According to HSE06, smithsonite (ZnCO3) (R-3c) (temperature: 300) has a lattice thermal conductivity along c at 300 K by the Boltzmann equation in HSE06 of 4.33 W/(m K). Experimentally, it has a thermal conductivity of 2.56 W/(m K) (smithsonite, 298 K).
At the r2SCAN level, monoclinic Ba$_{3}$Cu$_{4}$As$_{4}$(311) surface (C2/m) (remark: perhaps lowered by a distortion) shows a surface energy of 0.63 J/m².
At the r2SCAN level, orthorhombic Sr$_{3}$Hf$_{2}$O$_{7}$ (Ccce) shows a density of 6.96 g/cm³, an energy above competing phases of 11 meV/atom and a cohesive energy of 6.69 eV/atom.
According to r2SCAN+rVV10, orthorhombic SiTe (silicon monotelluride) (Pnma) has a formation energy of 0.27 eV per atom.
According to AMSET without the carriers' screening of phonons (r2SCAN's bands fitted to HSE06's, with spin-orbit coupling), orthorhombic Sn$_{2}$Se$_{3}$ (tin sesquiselenide) (Pnma) (temperature: 300, bands: hse06, carriers: electrons, doping: 19) has a Seebeck coefficient with 10¹⁹ electrons per cm³ at 300 K by AMSET of -332 μV/K, a peak power factor with electrons at 300 K by AMSET of 19.2 μW/(cm K²), a peak power factor with electrons at 300 K by AMSET along the best axis of 27.9 μW/(cm K²), a ratio of the best axis's peak power factor with electrons at 300 K by AMSET to the worst axis's at that doping of 2.7 and a peak figure of merit with electrons at 300 K for an assumed lattice of 0.36.
According to r2SCAN, rhombohedral Y$_{4}$GeTe$_{3}$ (R-3m) has a shear modulus of 37 GPa and a Young's modulus of 93 GPa.
According to HSE06, rhombohedral LaAgO$_{2}$ (R-3m) has a lattice thermal conductivity in its best direction at 300 K by the Boltzmann equation in HSE06 of 18.56 W/(m K).
According to Boltzmann equation in PET-OMat, on a structure that the potential relaxed and DFT didn't, α-manganese molybdate (temperature: 300) has a mean width of the phonons, as a share of their frequency, at 300 K by the Boltzmann equation in a learned potential of 7.61 %, a share of the lattice thermal conductivity that is tunnelling between modes at 300 K by the Boltzmann equation in a learned potential of 34.47 %, a share of the heat-carrying phonons' scattering that is by four-phonon collisions at 300 K by the Boltzmann equation in a learned potential of 23.4 % and a free path beyond which half of the heat is carried at 300 K by the Boltzmann equation in a learned potential of 12.5 nm.
At the the Boltzmann equation for a metal (r2SCAN, scaled by Ziman's formula, with PBEsol's spin-orbit correction) level, tetragonal Sc$_{6}$Sb$_{5}$Te (P4/mmm) (spin-orbit: if heavy) shows a phonon-limited resistivity at 77 K by Ziman's formula in r2SCAN, with any correction for spin-orbit coupling of 3.81 μΩ cm.
According to r2SCAN+rVV10, tetragonal Sr$_{2}$Ca$_{2}$As$_{2}$O (I4/mmm) has a computed band gap of 1.43 eV.
According to r2SCAN+rVV10, cubic ordered InAs$_{0.875}$P$_{0.125}$ (F-43m) has a density of 5.51 g/cm³, an energy above competing phases of 2 meV/atom and a cohesive energy of 3.24 eV/atom.
According to r2SCAN, tetragonal LaRuSi (P4/nmm) has a volume of 21.6 Å³ per atom. Measurements on it find a volume of 20.92 Å³/atom (diffraction).
According to r2SCAN, Mg8ZnN6 (P63/mcm) has a lattice thermal conductivity along a at 300 K by the Boltzmann equation in r2SCAN of 5.82 W/(m K), a lattice thermal conductivity along b at 300 K by the Boltzmann equation in r2SCAN of 5.82 W/(m K), a lattice thermal conductivity along c at 300 K by the Boltzmann equation in r2SCAN of 8.38 W/(m K), a free path beyond which half of the heat is carried at 300 K by the Boltzmann equation in r2SCAN of 39.5 nm, a mean lattice thermal conductivity with one isotope of each element at 300 K by the Boltzmann equation in r2SCAN of 6.83 W/(m K) and a share of the heat-carrying phonons' scattering that is by four-phonon collisions at 300 K by the Boltzmann equation in r2SCAN of 5.1 %.
At the Eliashberg theory (on r2SCAN's linear response, with PBEsol's spin-orbit correction) level, hexagonal ScPtAl (P-62m) shows a coherence length without defects in r2SCAN, with any correction for spin-orbit coupling of 232 nm, a product of λ and the phonons' mean square energy in r2SCAN, with any correction for spin-orbit coupling of 198 meV² and a logarithmic mean energy of the phonons that couple in r2SCAN, with any correction for spin-orbit coupling of 12.5 meV.
At the r2SCAN, with independent particles level, CrB (Cmcm) shows a film's extinction coefficient k at 193 nm of 2.23 and a film's refractive index n at 193 nm of 1.85.
At the HSE06 level, monoclinic Rb$_{2}$Hg(TeO$_{3}$)$_{2}$ (C2/m) shows a computed least direct gap of 4.43 eV, a computed band gap with spin-orbit coupling of 4.22 eV, a density of 5.36 g/cm³ and an energy above competing phases of 51 meV/atom.